DFT results

ordered Mg₀.₂₅Zn₀.₇₅O (#8)
functional: r²SCANh
calculated smallest direct gap: 2.74 eV
mass per unit volume: 5.03 g/cm3
energy above the lowest-energy combination of other phases: 26 meV per atom
expt.: Mg0.25Zn0.75O (alloy, P63mc): band gap 3.83 eV (film, optical absorption)

ZrIrSi (Pnma), (210) surface
functional: r2SCAN meta-GGA
work function φ: 4.4 eV

Hf₂ZrGe₂ (#127)
functional: r2SCAN meta-GGA
shear modulus: 91 GPa
Young's modulus of elasticity: 224 GPa

PbTm₂S₄ (#62)
functional: r²SCAN+rVV10
formation energy: -1.9 eV/atom